DFT results

Within DFT-r2SCAN, LaAsSb (P4/nmm, no. 129) is found to have a V/N of 27.8 Å³/atom. Sc2Ti2CrAl3 (I-4m2, no. 119) was studied in DFT-HSE06, where its V/N equals 16.8 Å³/atom. La4PdPt3Si4 (Cc, no. 9) was studied in PET-OMat-S (machine-learned potential), where its V/N equals 22.4 Å³/atom. As measured, C16F8I2 (P21/c) at ambient pressure has a volume of 15.33 Å³/atom (123 K, diffraction). Within r2SCAN+D3(BJ)-ATM, C16F8I2 (P21/c) (at 8 GPa) is found to have a V/N of 11.7 Å³/atom. Within DFT-HSE06, In4AuSb5 (R-3m, no. 166) is found to have a V/N of 27.1 Å³/atom. FeSeO (P21/c, no. 14) (ε_biax = -2.4% in the (100) plane) was studied in DFT-HSE06, where its V/N equals 11.7 Å³/atom. BaY2Se3 (P-3m1, no. 164) (C2/m configuration) was studied in SevenNet-0 (machine-learned potential), where its V/N equals 28.2 Å³/atom. Within DFT-PBEsol, CuFe2Se4 (C2/m, no. 12) is found to have a V/N of 16.2 Å³/atom. Within rev-vdW-DF2, TiSn2PtS8 (Cm) (at 1 GPa) is found to have a V/N of 20.3 Å³/atom. Within DFT-r2SCAN, YGe3 (Cmcm, no. 63) is found to have a V/N of 20.7 Å³/atom. Within DFT-PBEsol, HgPb3Se2Te2 (Cmmm, no. 65) (ε_biax = -1.2% in the (010) plane) is found to have a V/N of 29.1 Å³/atom. Within MACE-MPA-0 (machine-learned potential), In3TiSn2O6 (C2/m) (C2/m order with 56% unlike pairs) is found to have a V/N of 15.9 Å³/atom. Within DFT-r2SCAN, CoRhAs2 (P-3m1, no. 164) is found to have a V/N of 14.7 Å³/atom. Within DFT-HSE06, RbK4CuSb2 (R-3m, no. 166) is found to have a V/N of 36.9 Å³/atom. La4FeCuCo2Ge8 (Cm) (at 5 GPa) was studied in DFT-PBEsol, where its V/N equals 18.1 Å³/atom. Cd4SeS3 (Cmmm, no. 65) was studied in DFT-PBEsol, where its V/N equals 20.4 Å³/atom.